[r2SCAN meta-GGA] Ti3Nb2Sn3 [P63/mcm]: magnetic moment = 0.00 μB/atom
[r2SCAN meta-GGA] antiperovskite Ni₃CdC(100) [Pm-3m]: adsorption energy of whole H2 in r2SCAN = -0.51 eV
[r2SCAN+rVV10] Ba₃Al₂Si₂H₄ [R-3m]: volume = 20.7 Å³/atom
[r2SCAN meta-GGA] L12 TiIr₃(221) [Pm-3m]: surface energy = 2.98 J/m2
[r2SCAN meta-GGA] LiSrSF [P4/nmm]: shear modulus = 35 GPa, Young's modulus = 86 GPa
[r2SCAN meta-GGA] MoS2: monolayer MoS2 with 1 Cl and 1 H added, and 1 S removed, structure a11fdb: energy from the start = -1.28 eV
[DFT (PBE)] barium magnesium aluminum silicide Ba₂MgAl₄Si [P4mm]: formation energy = -0.30 eV/atom
[r2SCAN+rVV10] cesium platinum boride CsPt₂B₂ [I4/mmm]: volume = 20.0 Å³/atom
[r2SCAN meta-GGA] intermetallic CaPaRu₂ [Fm-3m]: magnetic moment = 0.00 μB/atom
[our DFT code (PBEsol)] Si: silicon with 3 N added, in charge state −1, structure 50fcde: energy from the start = 0.28 eV
[r2SCAN meta-GGA] Hf3NbN5 [Cm]: density = 10.56 g/cm³, energy above competing phases = 79 meV/atom, cohesive energy = 7.17 eV/atom, states at Fermi level = 0.22 per eV per atom
[HSE06 hybrid DFT] vacancy-ordered double perovskite cesium hexachlorostannate(IV): calculated least direct gap = 3.94 eV [lab value: optical gap 4.89 eV (powder, diffuse reflectance)]
[r2SCAN meta-GGA] RbYO2 [I-42d]: magnetic moment = 0.00 μB/atom
[r2SCAN meta-GGA] lithium titanium oxide Li₄Ti₅O₁₂ [C2/c]: calculated band gap = 3.19 eV [lab value: Li4Ti5O12 (alloy, Fd-3m): band gap 3.14 eV (film, 295 K, spectroscopic ellipsometry)]
[Golden-rule ionisation rates on PBE orbitals with energies corrected to HSE06] 10 µm of 3C-C, doped to 2e15 cm⁻³: holes' ionisation threshold = 7.74 eV
[r2SCAN meta-GGA] LaErO3 [Pnma] (remark: 4f levels left out): calculated band gap = 5.00 eV
[r2SCAN+rVV10] L12 scandium trialuminide(111): surface energy = 1.51 J/m2
[DFT (PBE)] intermetallic CePa₃(111) [Pm-3m]: work function = 3.22 eV
[r2SCAN meta-GGA] palladium platinum silicide PdPtSi₃ [P6₃mc], (10-10) surface plane, alternative termination: surface energy = 1.37 J/m2
[r2SCAN meta-GGA] vanadium tungsten boride V₃WB₄ [Amm2], (211) surface plane: barrier to splitting gaseous H2O in r2SCAN = 0.00 eV, barrier to splitting adsorbed H2O in r2SCAN = 0.65 eV, transition-state energy for splitting H2O in r2SCAN = -0.30 eV, adsorption energy of whole H2O in r2SCAN = -0.95 eV, energy of H2O's fragments side by side in r2SCAN = -1.38 eV
[r2SCAN+rVV10] Th₂N₂S [P-3m1]: calculated band gap = 1.68 eV
[r2SCAN+rVV10] Th(NH₂)N(100) [P2₁/c]: surface energy = 0.48 J/m2
[VASP (PBEsol with hybrid band edges)] ZnO, doped with 10^15.6 cm⁻³ Li, grown at 900 °C with anion share 0.85 and 10^0 bar of hydrogen, annealed at 700 °C (remark: hydrogen from H2 or its compound with the anion, whichever gives it the lower chemical potential): acceptor level = 0.400 eV
[r2SCAN meta-GGA] hafnium thallium boride Hf₂Tl₂B [P-3m1]: density = 12.64 g/cm³, energy above competing phases = 8 meV/atom, cohesive energy = 4.97 eV/atom, states at Fermi level = 0.28 per eV per atom
[DFT (PBE)] Lu₃Si₅/Si interface at a doping concentration of 2 × 10²⁰ cm⁻³: work of separation = 2.56 J/m²
[r2SCAN+rVV10] Ra₂TeF₂ [I4/mmm]: density = 7.17 g/cm³, energy above competing phases = -30 meV/atom, cohesive energy = 4.82 eV/atom
[HSE06 hybrid DFT] zinc telluride (ZnTe): calculated band gap = 2.30 eV [lab value: band gap 2.26 eV (bulk)]
[r2SCAN meta-GGA] lutetium manganese silicide LuMn₂Si₂ [I4/mmm]: density = 7.45 g/cm³, energy above competing phases = -49 meV/atom, cohesive energy = 4.64 eV/atom, states at Fermi level = 0.37 per eV per atom
[r2SCAN meta-GGA] actinium rhodium silicide AcRhSi [P2₁3], (201) surface plane: surface energy = 1.31 J/m2
[VASP (PBE)] Si-polar (111) 3C-SiC with a 2:1 mixed monolayer of F and OH (remark: counted from the hydrogen-terminated face): added surface stress = -0.120 N/m
[mBJ] sodium metagallate (NaGaO₂) [R-3m]: calculated excess of the least direct gap over the band gap in mBJ = 0.14 eV
[r2SCAN meta-GGA] Pd2Pt2Te [Cmcm]: magnetic moment = 0.00 μB/atom